Formula	Symmetry	Method	Result	measured
IrV3O9	C2/c	DFT-HSE06	calculated least direct gap 1.71 eV	-
Ba2BiInSe5	Cmc21	DFT-HSE06	calculated least direct gap 2.09 eV; calculated band gap with spin-orbit coupling 1.64 eV	optical gap 1.4 eV (powder, 298 K, diffuse reflectance)
Ba2HgO3	R-3m	DFT-HSE06	calculated least direct gap 3.56 eV; density 6.39 g/cm³; energy above competing phases 10 meV/atom	-
RbAuS3	C2/c	r2SCANh	calculated least direct gap 2.95 eV; density 4.40 g/cm³; energy above competing phases 18 meV/atom	-
Na2PtSe2	Cmc21	HSE06+D3	calculated least direct gap 2.47 eV; density 6.38 g/cm³; energy above competing phases -47 meV/atom	-
Cu2MgSiTeSe3	Cm	DFT-HSE06	calculated least direct gap 1.79 eV	-
MgZnPtO4	P4122	DFT-r2SCAN	calculated least direct gap 2.21 eV	-
MoOF3	Cmcm	DFT-HSE06	calculated least direct gap 0.94 eV; calculated band gap with spin-orbit coupling 0.91 eV	-
NaGdTiO4	Pbcm	r2SCAN+U	calculated least direct gap 3.22 eV	-
TlBSe3	Cc	DFT-HSE06	calculated least direct gap 2.13 eV; calculated band gap with spin-orbit coupling 1.47 eV	-
CuPt-ordered GaAlAs2	R3m	HSEsol	calculated least direct gap 1.73 eV; calculated band gap with spin-orbit coupling 1.62 eV; density 4.56 g/cm³; energy above competing phases 3 meV/atom	-
Ba2AlV2F11	P32	r2SCAN+U	calculated least direct gap 2.91 eV	-
Tl2CeAg2S4	C2/m	DFT-HSE06	calculated least direct gap 1.95 eV; density 6.64 g/cm³; energy above competing phases 61 meV/atom	-
BiAl(BO3)2	R-3	HSEsol	calculated least direct gap 5.77 eV; density 5.89 g/cm³; energy above competing phases 30 meV/atom	-
BaNb2O6	Pmma	DFT-HSE06	calculated least direct gap 3.89 eV	BaNb2O6 (C2221): band gap 3.77 eV (powder, diffuse reflectance)
boron subarsenide (B6As)	-	r2SCAN+rVV10	calculated least direct gap 2.97 eV	B6As (R-3m): smallest direct gap 3.46 eV (film, room-temperature spectroscopic ellipsometry)